Simulation summary

Ca12 Ir1 Pb4 [Im$\bar{3}$m], (310) facet; DFT-r2SCAN; E$_{surf}$: 0.56 J/m²
zirconium silicon selenide [Pnma]; r²SCAN+rVV10; V/N: 18.8 Å3/atom; vs measured: ZrSiSe (P4/nmm): volume = 18.30 Å³/atom (diffraction)
zinc silicon nitride [I$\bar{4}$2d], (100) facet; r²SCAN+rVV10; E$_{surf}$: 3.05 J/m²
Ge11 Ir5 O32 [Pmm2]; DFT-r2SCAN; bulk modulus: 265 GPa